First-principles data

When triclinic B1 Cu2 In1 Se2 Te2 (No. 1) is calculated with r2SCAN+D4, the volume is 23 Å³ per atom. We ran DFT-r2SCAN on rhombohedral Br6 Pb1 Sr1 Tl2 (No. 146) and found that its volume is 39 Å³ per atom. We ran DFT-HSE06 on orthorhombic Al1 Cu1 Ga1 Ti1 (No. 47) and found that its volume is 14 Å³ per atom. When tetragonal Rh3 Ti1 Y2 (No. 123) is calculated with r2SCAN+SOC, the volume is 18 Å³ per atom. We ran SevenNet-l3i5 (machine-learned potential) on trigonal Ge1 In1 Sb1 (No. 156) and found that its volume is 27 Å³ per atom. We ran DFT-r2SCAN on hexagonal nickel monoaluminide (NiAl) (No. 194) and found that its volume is 14 Å³ per atom. When NiAl (Pm-3m) is measured, the volume is 11.96 Å³/atom (diffraction). When tetragonal Ba1 Fe1 P2 Rh1 (No. 119) (-0.5% uniaxial strain along [001]) is calculated with DFT-r2SCAN, the volume is 19 Å³ per atom. We ran DFT (LDA) on orthorhombic C3 Ge3 Si2 (No. 42) and found that its volume is 13 Å³ per atom. We ran DFT-r2SCAN on trigonal Ta4 W5 (No. 164) and found that its volume is 17 Å³ per atom. We ran r2SCAN+D3(BJ) on cubic carbon disulfide (CS2) (No. 205) and found that its volume is 26 Å³ per atom. We ran DFT (LDA) on rhombohedral Ge2 Se1 Te1 (No. 166) and found that its volume is 23 Å³ per atom. When monoclinic Hf1 Ir6 Sc4 Ti1 (No. 12) (-0.5% biaxial strain in the (100) plane) is calculated with DFT-r2SCAN, the volume is 16 Å³ per atom. When tetragonal CZTS (Cu2ZnSnS4) (No. 82) (+2% uniaxial strain along [001]) is calculated with DFT-HSE06, the volume is 20 Å³ per atom. Experimentally, unstrained Cu2ZnSnS4 (I-4) has a volume of 20.02 Å³/atom (293 K, diffraction). We ran MACE-MPA-0 (machine-learned potential) on monoclinic Be3 Se5 Te1 Zn3 (No. 8) and found that its volume is 22 Å³ per atom. When orthorhombic As1 Ni1 Se1 (No. 31) is calculated with optPBE-vdW, the volume is 18 Å³ per atom. As measured, As1 Ni1 Se1 (P213) has a volume of 16.66 Å³/atom (diffraction). When monoclinic F2 K3 N4 Rb1 (No. 8) (at 15 GPa) is calculated with DFT-r2SCAN, the volume is 14 Å³ per atom.